Simulation summary

Calculations on hexagonal Co3N (under uniaxial strain of +1.5% in the [0001] direction) with PBEsol+SOC yield an average DOS within approximately ±0.2 eV of the Fermi level of 1.244 states/eV per atom, a max. atomic spin moment m_s of 0.916 Bohr magnetons and a highest atom-resolved orbital moment m_L in absolute value of 0.033 Bohr magnetons.

With DFT-r2SCAN, we obtain for IrHf2 (I4/mcm) (remark: without LO-TO splitting) a highest Γ-point phonon frequency of 195 1/cm.

Calculations on B4PAsSb2 (Pmm2) (at 4 gigapascals) with DFT-r2SCAN (remark: without LO-TO splitting) yield a highest Γ-point phonon frequency of 728 1/cm.

With WC, we obtain for Ta2O5 (Cmmm) (biaxially strained by +2.4% in the (010) plane) a calculated band-gap energy of 1.99 eV. In experiments on unstrained Ta2O5 (Amm2), the band gap is 4.0 eV (powder, diffuse reflectance).

Calculations on V2CGe (R3m) with DFT-r2SCAN yield a bulk resistivity × MFP, basal plane of 11.48 10⁻¹⁶ Ω m², a ρ_0λ along c of 16.06 10⁻¹⁶ Ω m² and an E − E(P63/mmc) of 34.21 meV atom⁻¹.

With rigid-ion Morse (force field), we obtain for SnNiO3 (R3c) (remark: not the ground state) an arithmetic mean of the Voigt and Reuss shear moduli of 100.3 GPa, an E_VRH of 255.3 GPa, an elastic stiffness constant C11 of 317.8 GPa, an elastic stiffness constant C12 of 118.6 GPa, an elastic stiffness constant C13 of 125.2 GPa and an elastic stiffness constant C33 of 309.9 GPa.

Calculations on ZnPt2Rh (P4/mmm) with DFT-HSE06 yield a lowest zone-centre optic mode frequency (negative when imaginary) of 111.4 1/cm.

Calculations on YScAl2N4 (C2/m) (+3% biaxial strain in the (001) plane) with DFT-r2SCAN yield a V/N of 11.0 Å3/atom.

Calculations on Mg7S2Se2Te3 (C2/m) with MACE-MPA-0 (machine-learned potential) (remark: without LO-TO splitting) yield a highest Γ-point phonon frequency of 286 1/cm.

Calculations on KCsSe (R-3m) with WC yield a calculated E_g (direct) of 2.126 eV.

With DFT-HSE06, we obtain for AlKCs2H6 (Fm-3m) a calculated E_g (direct) of 4.353 eV.

Calculations on ZrTaCGe (P-6m2) with MACE-MPA-0 (machine-learned potential) yield an elastic stiffness constant C44 of 110.6 GPa, a VRH Poisson's ratio of 0.299, a speed of sound (longitudinal, polycrystalline) of 5.624 km/s, a S-wave velocity of the polycrystalline material of 3.012 km/s and a Debye temperature derived from elastic moduli of 404.4 K.